Calculated properties

ωB97X run on MgGe₂O₅ in C2/c, monoclinic finished: computed bandgap energy = 9.59 eV
hybrid DFT (HSE06) run on Ti₂NbSi₆ in C222, orthorhombic, neutral silicon vacancy (14-fold site), cell size N_atoms = 36 finished: average DOS within approximately ±0.4 eV of the Fermi level = 0.312 states/eV per atom
r2SCAN+SOC run on LaPt₂AlSi in P4/nmm, tetragonal, neutral platinum vacancy (4-fold site), cell size N_atoms = 40 finished: average DOS within approximately ±0.4 eV of the Fermi level = 0.589 states/eV per atom
hybrid DFT (HSE06) run on Ag₂ZnSnS₃Te in P1, triclinic finished: computed largest gap near EF = 0.938 eV, computed energy of the lowest unoccupied state relative to the highest occupied state = 0.938 eV
hybrid DFT (HSE06) run on LiBaBi(112̄0) surface in P6₃/mmc, hexagonal, slab thickness = 7.5 Å finished: ionization potential (IP) = 3.53 eV
DFT (r2SCAN) run on Mn6FePt in P4/mmm finished: average DOS within approximately ±0.4 eV of the Fermi level = 0.614 states/eV per atom, spin polarization near the Fermi level = -47.81 %, largest single-site spin moment (m_max) = 4.056 Bohr magnetons
DFT (PBEsol) run on Ta₁₂Sn₃Au in Fm3̄, cubic finished: atomic volume = 18.0 A^3/atom
EAM (force field) run on ZrTiPd in I4mm (remark: doubtful: it relaxed to a cell whose proportions differ from the given one's by over 8%) finished: C44 = 67.82 GPa, Voigt-Reuss-Hill Poisson ratio ν_VRH = 0.412, longitudinal wave speed cL in a polycrystal = 4.952 km s⁻¹, shear sound speed (polycrystalline) = 1.915 km s⁻¹, ΘD (elastic) = 242.9 K
HSE12 run on LaRuSbO₆ in P312, trigonal, iron atom occupying a ruthenium lattice site, sublattice concentration 1/6 finished: computed largest gap near EF = 1.005 eV, computed energy of the lowest unoccupied state relative to the highest occupied state = 0.000 eV, cell spin magnetic moment = 16 Bohr magnetons, largest single-site spin moment (m_max) = 4.239 Bohr magnetons
DFT (PBEsol) run on Au3Ag4Sn2 in C2/m, (100) surface, 8.9 Å film finished: surface energy per unit area = 0.92 J m⁻²
hybrid DFT (HSE06) run on lanarkite-type Pb₂MoO₅, hydrogen atom occupying an oxygen lattice site (site 3 of 4), sublattice concentration 1/20 (remark: doubtful: two programs disagree under PBEsol) finished: largest single-site spin moment (m_max) = 0.426 Bohr magnetons
WC run on CsMnVCl6 in P312, (11-20) surface, 9.5 Å film finished: largest single-site spin moment (m_max) = 4.635 Bohr magnetons
r2SCAN+D3(BJ) run on K2PdF4 in P4/mmm, Cl substituting for F, 1 in 16 finished: ΔE_sub = 1.51 eV
hybrid DFT (HSE06) run on CoAu₂Cu₃Sn₆ in P3m1, trigonal, neutral tin vacancy (site 3 of 6), 36-atom cell, μi = μi(pure element) (remark: doubtful: it includes the strain energy of another functional's geometry) finished: E_form = 1.18 eV
DFT (PBEsol) run on Ca₃RhGa₃Ge₂(101̄0) surface in P6̄2m, hexagonal, slab thickness = 11.9 Å finished: computed bandgap energy = 0.00 eV
DFT (PBEsol) run on TiRuRhAl in F4̄3m, cubic, silicon atom occupying an aluminum lattice site, sublattice concentration 1/8 finished: ΔE_sub = 0.17 eV
DFT (r2SCAN) run on rock-salt AgCl(001) surface, slab thickness = 16.3 Å finished: conduction band minimum below the vacuum level = 4.17 eV; vs expt.: AgCl (Fm-3m): electron affinity 3 eV
MACE-MPA-0 (machine-learned potential) run on Nb₆SnSe₈ in P3̄, trigonal, bromine atom occupying a selenium lattice site (6-fold site), sublattice concentration 1/16 finished: ΔE_sub = 1.29 eV
DFT (PBEsol) run on ordered Cd₀.₅Zn₀.₅O(010) surface in Cmc2₁, orthorhombic, slab thickness = 6.3 Å finished: ionization potential (IP) = 5.60 eV
BLYP+D3(BJ) run on In₂Ga₃AlSb₆ in P4̄m2, tetragonal finished: computed energy of the lowest unoccupied state relative to the highest occupied state = 0.000 eV
DFT-LDA run on FePtCu₂(110) surface in P4mm, tetragonal, slab thickness = 7.6 Å (remark: doubtful: it includes the strain energy of another functional's geometry) finished: surface energy per unit area = 2.57 J m⁻²
rMS-RPBEl run on BaAg2SiSe2Te2 in Fmm2, (110) surface, 10.9 Å film finished: conduction band minimum below the vacuum level = 3.40 eV
r2SCAN+SOC run on TiFe₂Si(110) surface in Fm3̄m, cubic, slab thickness = 4.0 Å (remark: doubtful) finished: surface energy per unit area = 2.44 J m⁻²
MACE-MPA-0 (machine-learned potential) run on ZrFe₂OsB₂ in Cmmm, orthorhombic finished: bulk modulus K = 243 GPa
MACE-MPA-0 (machine-learned potential) run on SnSi11 in P31m, neutral Cu interstitial, 36-atom cell, Sn-rich finished: E_form = 1.03 eV
DFT (PBEsol) run on D019 TiCo₃ in P6₃/mmc, hexagonal finished: atomic volume = 11.2 A^3/atom; vs expt.: TiCo3 (Pm-3m): volume 11.38 Å³/atom (diffraction)
hybrid DFT (HSE06) run on V₃AlC₂ in P6₃/mmc, hexagonal, boron atom occupying a carbon lattice site, sublattice concentration 1/16 finished: ΔE_sub = 0.32 eV
r2SCAN+rVV10 run on Sc₈FeCu₂ in C2/m, monoclinic, neutral scandium interstitial, cell size N_atoms = 33 finished: average DOS within approximately ±0.4 eV of the Fermi level = 0.739 states/eV per atom
WC run on Hf₂Mo₃Cr in R3̄m, rhombohedral, copper atom occupying a chromium lattice site, sublattice concentration 1/4 finished: average DOS within approximately ±0.4 eV of the Fermi level = 0.775 states/eV per atom
hybrid DFT (HSE06) run on CsAlTe₃ in P2₁/c, monoclinic, neutral argon interstitial, cell size N_atoms = 40 finished: computed largest gap near EF = 2.075 eV, computed energy of the lowest unoccupied state relative to the highest occupied state = 2.075 eV
DFT (r2SCAN) run on TiCo₂Al₃ in P4/mmm, tetragonal, zinc atom occupying an aluminum lattice site (8-fold site), sublattice concentration 1/12 finished: average DOS within approximately ±0.4 eV of the Fermi level = 0.549 states/eV per atom
DFT-LDA run on UAs2 in P4/nmm, (100) surface, 5.9 Å film finished: average DOS within approximately ±0.2 eV of the Fermi level = 2.158 states/eV per atom, spin polarization near the Fermi level = 83.76 %, largest single-site spin moment (m_max) = 1.727 Bohr magnetons